First-principles data

In2PAs [P-4m2, No. 115] (at 4 GPa) was studied in DFT-LDA, where its volume equals 25 Å³/atom.
Within rev-vdW-DF2, ScGe2SbTe5 [P3m1, No. 156] is found to have a volume of 29 Å³/atom.
Within DFT (PBEsol), huanzalaite (WMgO4) (-1% biaxial strain in the (010) plane) is found to have a volume of 11 Å³/atom. In experiments on unstrained WMgO4 (P2/c), the volume is 11.00 Å³/atom (diffraction).
Within PET-OMat-S (machine-learned potential), ZnMg3O4 [Cmmm, No. 65] (-2.4% uniaxial strain along [010]) is found to have a volume of 10 Å³/atom.